Task: estimate the GGA-PBE result for hexagonal Ca4Cd4As3PCl4 [P-6m2, No. 187].
Answer: average volume per atom 28.9 Å³ per atom

Task: estimate the GGA-PBEsol result for monoclinic SnSi2O6 [C2, No. 5].
Answer: average volume per atom 14.1 Å³ per atom

As measured, Ge (Fd-3m) has a volume of 22.64 Å³/atom (298 K, diffraction).
Task: estimate the GGA-PBE result for simple cubic Ge [Pm-3m, No. 221].
Answer: average volume per atom 19.9 Å³ per atom

Task: estimate the GGA-PBEsol result for orthorhombic BaCsI3 [Pnma, No. 62].
Answer: average volume per atom 48.2 Å³ per atom

Q: What does PET-OMat-S (machine-learned potential) give for NaSc3HgSb4 [P-43m]?
A: The average volume per atom is 34.0 Å³ per atom.

Task: estimate the PET-OMat-S (machine-learned potential) result for tetragonal Ga2PAs [P-4m2, No. 115].
Answer: average volume per atom 22.3 Å³ per atom

Q: What does MACE-MPA-0 (machine-learned potential) give for trigonal AlGaAsSb [P3m1, No. 156]?
A: The average volume per atom is 26.4 Å³ per atom.

Task: estimate the r2SCAN meta-GGA result for In5Ga3P3Sb5 [Pm].
Answer: average volume per atom 29.1 Å³ per atom

Experiment gives CaSi2 (P-3m1) a volume of 22.25 Å³/atom (diffraction).
Task: estimate the GGA-PBEsol result for orthorhombic CaSi2 [Fddd, No. 70].
Answer: average volume per atom 20.2 Å³ per atom

Q: What does SevenNet-l3i5 (machine-learned potential) give for SrMgHfTiO6 [Pmm2]?
A: The average volume per atom is 13.6 Å³ per atom.

Task: estimate the PET-OMat-S (machine-learned potential) result for L12 Cu3Fe (remark: not the ground state).
Answer: average volume per atom 12.0 Å³ per atom

Q: What does MACE-MPA-0 (machine-learned potential) give for GaYO3 [R-3c]?
A: The average volume per atom is 11.4 Å³ per atom.

As measured, Co (Fm-3m) has a volume of 11.17 Å³/atom (diffraction).
Task: estimate the GGA-PBEsol result for fcc Co.
Answer: average volume per atom 10.4 Å³ per atom

Q: What does GGA-PBE give for monoclinic GaIn3N4 [Pm, No. 6]?
A: The average volume per atom is 14.9 Å³ per atom.

Q: What does MACE-MPA-0 (machine-learned potential) give for Na4Cl3F [Pm-3m]?
A: The average volume per atom is 21.4 Å³ per atom.

As measured, SrTiO3 (Pm-3m) has a volume of 11.91 Å³/atom (diffraction).
Task: estimate the MACE-MPA-0 (machine-learned potential) result for SrTiO3 [Amm2].
Answer: average volume per atom 12.4 Å³ per atom

Q: What does MACE-MPA-0 (machine-learned potential) give for orthorhombic Al2CuRu [Cmme, No. 67]?
A: The average volume per atom is 13.5 Å³ per atom.

Task: estimate the DFT-LDA result for cubic Co4NiCuS8 [F-43m, No. 216].
Answer: average volume per atom 13.9 Å³ per atom

Task: estimate the DFT-LDA result for monoclinic PtCo2Fe [C2/m, No. 12].
Answer: average volume per atom 11.6 Å³ per atom

Experiment gives PdSb2 (Pa-3) a volume of 22.45 Å³/atom (diffraction).
Q: What does GGA-PBEsol give for monoclinic PdSb2 [C2/c, No. 15]?
A: The average volume per atom is 24.6 Å³ per atom.

Q: What does MACE-MPA-0 (machine-learned potential) give for InGaAl2O6 [Cm]?
A: The average volume per atom is 11.3 Å³ per atom.

As measured, Li4GeO4 (Cmcm) has a volume of 9.60 Å³/atom (diffraction).
Q: What does GGA-PBE give for orthorhombic Li4GeO4 [Cmcm, No. 63]?
A: The average volume per atom is 9.9 Å³ per atom.

Experimentally, WS2 (R3m) has a volume of 17.74 Å³/atom (diffraction).
Q: What does MACE-MPA-0+D3(BJ) (machine-learned potential) give for rhombohedral WS2?
A: The average volume per atom is 17.7 Å³ per atom.

Task: estimate the CHGNet 0.3.0 (machine-learned potential) result for rhombohedral NiPd [R-3m, No. 166].
Answer: average volume per atom 13.4 Å³ per atom